Relaxed structures from a DFT study of interstitial C in BN (P63/mmc)

They can include metastable forms and reference structures, such as a clean host or a free molecule. Learned potentials proposed many of the starting structures, and made any amorphous part.

A periodic cell (B48CN48, charge -2), relaxed in r2SCAN+rVV10 with forces of up to 0.24 eV/Å left:
97
Lattice="3.7508 -6.4965 6.5286 -7.5016 0 6.5286 -5.001 -8.662 0" pbc="T T T"
B -3.776 -9.305 1.527
B -4.952 -7.26 1.523
B -2.588 -7.255 1.53
N -6.285 -7.947 1.616
N -5.019 -5.76 1.602
N -2.527 -5.758 1.603
B -1.291 -5.056 1.617
B -3.774 -5.049 1.612
N -3.778 -3.597 1.64
N -1.278 -3.605 1.632
B -2.526 -2.884 1.641
B -0.027 -2.868 1.625
N -2.534 -1.444 1.649
N -0.041 -1.448 1.619
B -1.276 -0.718 1.625
N -3.769 -7.936 2.282
B -3.757 -12.263 4.877
N -5.01 -11.541 4.882
N -2.511 -11.539 4.877
B -7.514 -10.093 4.9
B -5.008 -10.096 4.887
B -2.509 -10.099 4.888
N -8.759 -9.376 4.933
N -6.259 -9.376 4.894
N -3.758 -9.379 4.919
N -1.255 -9.377 4.897
B -8.767 -7.924 4.928
B -6.257 -7.931 4.886
B -3.757 -7.935 4.891
B -1.256 -7.933 4.895
N -7.504 -7.209 4.877
N -5.007 -7.212 4.916
N -2.504 -7.212 4.918
N -0.004 -7.212 4.898
B -7.505 -5.768 4.87
B -5.006 -5.772 4.876
B -2.506 -5.772 4.882
B -0.006 -5.767 4.882
N -6.253 -5.047 4.865
N -3.755 -5.047 4.875
N -1.258 -5.044 4.88
N 1.238 -5.044 4.874
B -6.256 -3.603 4.865
B -3.76 -3.603 4.871
B -1.258 -3.6 4.876
N -5.005 -2.883 4.866
N -2.508 -2.879 4.883
B -5.021 -1.43 4.924
C -11.273 -7.943 7.193
N -10.01 -10.109 8.145
N -8.759 -7.95 8.142
N -7.525 -5.773 8.146
N -6.274 -3.607 8.149
B -3.756 -13.725 8.164
N -6.268 -12.272 8.174
N -3.768 -12.271 8.158
B -7.52 -11.55 8.175
B -5.011 -11.555 8.17
B -2.501 -11.557 8.153
N -7.51 -10.111 8.173
N -5.015 -10.107 8.171
N -2.522 -10.101 8.169
B -8.771 -9.385 8.152
B -6.267 -9.385 8.172
B -3.768 -9.382 8.173
B -1.273 -9.379 8.175
N -6.269 -7.942 8.168
N -3.774 -7.937 8.178
N -1.277 -7.934 8.182
B -7.538 -7.225 8.153
B -5.026 -7.215 8.171
B -2.524 -7.214 8.186
B -0.023 -7.215 8.182
N -5.023 -5.772 8.165
N -2.524 -5.772 8.174
N -0.026 -5.774 8.178
B -1.27 -5.053 8.185
B -6.281 -5.047 8.154
B -3.773 -5.048 8.179
N -3.769 -3.609 8.169
B -5.023 -2.867 8.157
N -5.002 -11.541 11.395
B -7.506 -10.104 11.434
B -5.003 -10.101 11.403
N -6.255 -9.376 11.421
N -3.755 -9.38 11.391
B -6.25 -7.93 11.435
N -8.771 -13.7 11.483
N -6.244 -13.699 11.49
B -8.761 -12.275 11.454
B -6.255 -12.275 11.455
N -7.508 -11.542 11.459
B -3.743 -7.928 11.45
N -5.005 -7.21 11.456
N -2.507 -7.22 11.484
B -4.999 -5.758 11.454
B -7.508 -14.425 11.851
